## wurtzite GaSb in P6<sub>3</sub>mc, (10-10)-plane biaxial strain: -3%
GGA-PBEsol results
remark: without LO-TO splitting
top optical phonon: 235 cm-1
experimental value: unstrained GaSb (zinc blende, F-43m): highest zone-centre phonon = 225.6 cm⁻¹ (Raman scattering)

## Zn<sub>2</sub>As<sub>2</sub>O<sub>7</sub> in C2/m, (010)-plane biaxial strain: -1.2%
GGA-PBE results
longest distance from As to its first shell of neighbours: 1.742 Å
strain normal to the (010) plane: 1.420 %

## Al<sub>2</sub>NAs in Pmn2<sub>1</sub>
GGA-PBE results
density of states within about 0.2 eV of the Fermi level: 0.084 states/eV per atom

## TiSiO<sub>4</sub> in P6<sub>3</sub>mc, (0001) plane strained biaxially by +1%, remaining dimensions unchanged
GGA-PBEsol results
remark: doubtful
energy relative to the unstrained cell: 2.878 meV/atom

## alpha-WO<sub>3</sub> in P4/nmm
GGA-PBE results
energy of formation: -2.17 eV/atom
experimental value: WO3 (yellow, P21/c): formation enthalpy = -2.18 eV/atom (298 K)

## FeCo<sub>2</sub> in C2/m, +0.75% [001] uniaxial strain
GGA-PBEsol results
longest distance from Co to its first shell of neighbours: 2.546 Å
mean transverse strain: -0.231 %

## NaSbTe<sub>2</sub> in P3m1
PET-OMat-S (machine-learned potential) results
remark: without LO-TO splitting
top optical phonon: 185 cm-1

## RbFeO<sub>2</sub> in Pna2<sub>1</sub>
PBE+U results
lattice constant a: 5.964 Å
lattice constant b: 8.160 Å
lattice constant c: 5.935 Å